Compound; Space group; Case; lab value; Theory; Remark; Result
RbAgI2; No. 164; pressure: 3 GPa; -; r²SCAN; -; V/N 33.8 Å³ per atom
MoTaN2; No. 123; -; -; PET-OMAD-S (machine-learned potential); -; bulk modulus K 330 GPa
half-Heusler TaFeSb; No. 216; biaxial ε_∥ = -0.5%, (001) plane; -; GLLB-SC; -; hole conductivity effective mass (directional harmonic mean) 0.920 mₑ
GeSi2; No. 12; -; -; GGA-PBEsol; -; lowest Γ-point phonon frequency excluding acoustic modes (imaginary reported as negative) 96.77 cm⁻¹
moissanite-6H (SiC); -; initial structure: P63mc; volume 10.36 Å³/atom (6-layer polytype, diffraction); SevenNet-0+D3(BJ) (machine-learned potential); -; V/N 10.3 Å³ per atom
R8 Ge; R-3; +2.4% biaxial strain in the (0001) plane, other dimensions held; -; MACE-MPA-0 (machine-learned potential); -; "strain energy 11.30 meV/atom; average in-plane stress (tensile positive) 3.269 GPa"
Ba2ZrRuO6; No. 123; -; -; SevenNet-0 (machine-learned potential); -; "C44 68.20 GPa; Poisson's ratio ν_H in the Hill approximation 0.290; isotropic aggregate V_P 6.179 km/s; transverse sound velocity v_t of the polycrystalline aggregate 3.362 km/s; Debye characteristic temperature from elastic data 458.1 K"
LaHO2; No. 11; biaxial ε_∥ = -3%, (001) plane; -; GGA-PBEsol; -; "hole conductivity effective mass (directional harmonic mean) 3.076 mₑ; strain energy 12.22 meV/atom; average in-plane stress (tensile positive) -4.928 GPa"
Cr2MnSb3; No. 164; biaxial ε_∥ = +1%, (0001) plane; -; GGA-PBEsol; -; perpendicular strain ε_⊥ along the (0001) normal -0.685 %
SrZrIn3Sn3; No. 99; -; -; SevenNet-0 (machine-learned potential); without LO-TO splitting; highest optical phonon frequency at Γ 118 cm⁻¹
PbSe; Fm-3m; on the lattice of PbS; unstrained PbSe (cubic, Fm-3m): bulk modulus 54 GPa (from single-crystal elastic constants); MS2; -; bulk modulus K 81 GPa
SrMnNiF7; No. 5; -; -; r²SCAN; -; magnetic moment 0.20 μB per atom
NbW2S6; -; sheet, -2.4% uniaxial strain along a shortest lattice vector; -; GGA-PBEsol; -; work function 5.76 eV
Hf8Al4CN3; No. 164; biaxial ε_∥ = +3%, (0001) plane; -; GGA-PBEsol; -; V/N 16.2 Å³ per atom
MoSn2S6; No. 12; -; -; r2SCAN+rVV10; doubtful: it includes the strain energy of another functional's geometry; heat of formation -0.57 eV atom⁻¹
AlB7N6P2; No. 8; -; -; PBE0@PBE; -; computed lowest direct bandgap 2.531 eV